## Ge$_5$Si$_9$ [R3m], Sb at the Si position (site 6 of 9), Sb doping level: 3.7%
DFT (PBE) results
calculated max. energy gap near E$_F$: 0.405 eV
calculated electronic gap between occupied and empty levels: 0.000 eV

## Ti$_3$ZrO$_8$ [Pm], Ta at the Ti position (site 3 of 3), site fraction 1/6
LAK results
calculated max. energy gap near E$_F$: 3.683 eV
calculated electronic gap between occupied and empty levels: 0.000 eV

## PbCsI$_3$ [I4/mcm]
hybrid DFT (HSE06) results
calculated max. energy gap near E$_F$: 2.158 eV
calculated electronic gap between occupied and empty levels: 2.158 eV

## α-Si3N4 [P31c], B substituting for Si (site 2 of 2), 1 in 12
WC results
calculated max. energy gap near E$_F$: 4.435 eV
calculated electronic gap between occupied and empty levels: 0.000 eV
experimental value: undoped Si3N4 (P31c): optical gap = 5.6 eV (powder, diffuse reflectance edge)

## SbVC$_2$ [R3m]
DFT (LDA) results
calculated max. energy gap near E$_F$: 0.420 eV
calculated electronic gap between occupied and empty levels: 0.420 eV

## SiGe [Cm]
DFT (r2SCAN) results
calculated max. energy gap near E$_F$: 0.857 eV
calculated electronic gap between occupied and empty levels: 0.857 eV
experimental value: Si0.5Ge0.5 (alloy, amorphous): optical gap = 1.45 eV (film, hydrogenated a-Si,Ge:H, about 50 at.% Ge, glow discharge, Tauc plot)

## α-BeCl$_2$ [Ibam], Se at the Cl position, site fraction 1/20
HSE06@PBE results
calculated max. energy gap near E$_F$: 4.370 eV
calculated electronic gap between occupied and empty levels: 2.296 eV
cell spin magnetic moment: 1 μ_B
largest atomic spin magnetic moment: 0.370 μ_B

## MoW$_3$Se$_8$ [P$\bar{6}$m2], neutral Se vacancy (site 1 of 4), 36-atom host supercell
HSE06@PBE results
calculated max. energy gap near E$_F$: 1.206 eV
calculated electronic gap between occupied and empty levels: 1.206 eV

## Na3As [P63/mmc], neutral Na-on-As antisite, 24-atom cell
optB88-vdW results
calculated max. energy gap near E$_F$: 0.821 eV
calculated electronic gap between occupied and empty levels: 0.000 eV

## Cd6SSe5 [Cm], neutral Se vacancy (site 2 of 5), 24-atom cell
HSE06@PBE results
calculated max. energy gap near E$_F$: 1.367 eV
calculated electronic gap between occupied and empty levels: 1.367 eV

## cuprite Cu$_2$O, F at the O position, site fraction 1/8
DFT (r2SCAN) results
calculated max. energy gap near E$_F$: 0.343 eV
calculated electronic gap between occupied and empty levels: 0.000 eV
experimental value: undoped Cu2O (cuprite, Pn-3m): band gap = 2.0 eV

## SnZrBa$_2$O$_6$ [P4/mmm], Sr at the Ba position, site fraction 1/6
HSE06@PBE results
calculated max. energy gap near E$_F$: 4.108 eV
calculated electronic gap between occupied and empty levels: 4.108 eV
experimental value: undoped BaZr0.5Sn0.5O3 (alloy, Pm-3m): band gap = 4.2 eV (UV-vis diffuse reflectance at room temperature)